{"formula": "CrTiO4", "sg": "P21/c", "xc": "DFT (r2SCAN)", "volume [Å³/atom]": 10}
{"formula": "Sc5C2", "sg": "P2_1/m", "xc": "DFT (r2SCAN)", "energy of formation [eV/atom]": -0.5}
{"formula": "Al3ScO6", "sg": "Pna2_1", "xc": "DFT (r2SCAN)", "net moment [μB/atom]": 0.0}
{"formula": "antifluorite Ca2Ge", "xc": "DFT (r2SCAN)", "bulk modulus [GPa]": 38}
{"formula": "RuGa2O5", "sg": "P-1", "xc": "DFT (r2SCAN)", "volume [Å³/atom]": 11}
{"formula": "Hg2Cd3Se5", "sg": "Imm2", "xc": "r²SCAN+rVV10", "energy of formation [eV/atom]": -0.5}
{"formula": "Nb2Ni3Pb3Li4O16", "sg": "C2/m", "xc": "r²SCAN+U", "net moment [μB/atom]": 0.0}
{"formula": "Ru3GaGe2", "sg": "P4/mmm", "xc": "r²SCAN+DMFT at 600 K with a fixed double counting", "magnetic ions' share of the states at the poorer edge of the gap by DMFT, taken as 0 if there is no gap or a wide band sets it [%]": 0.00}
{"formula": "ZnLaPO", "sg": "P4/nmm", "xc": "DFT (r2SCAN)", "net moment [μB/atom]": 0.0}
{"formula": "columbite-type V2CdO6", "xc": "DFT (r2SCAN)", "volume [Å³/atom]": 11, "measured": "V2CdO6 (C2/m): volume 12.01 Å³/atom (diffraction)"}
{"formula": "FeCuSi2N4", "sg": "Pc", "xc": "r²SCAN+rVV10", "net moment [μB/atom]": 0.0}
{"formula": "InCo2Pr2", "sg": "I4_1/amd", "xc": "DFT (r2SCAN)", "remark": "4f moments left out", "largest atomic moment [μB]": 1.58, "magnetisation [T]": 0.19, "size of the spin polarisation at Fermi level [%]": 23, "lead of parallel spins over the best other order [meV per magnetic atom]": 15}
{"formula": "Fe2GaVO6", "sg": "R3", "xc": "hybrid DFT (HSE06)", "net moment [μB/atom]": 0.8}
{"formula": "MoO5Se", "sg": "P2_1/c", "xc": "r²SCAN+rVV10", "calculated least direct gap [eV]": 2.76}
{"formula": "Sn2TiAs4", "sg": "P3m1", "xc": "r²SCAN+rVV10", "energy of formation [eV/atom]": -0.3}
{"formula": "Bi4O6S4", "sg": "P-1", "xc": "r²SCAN+rVV10", "calculated band gap [eV]": 1.2}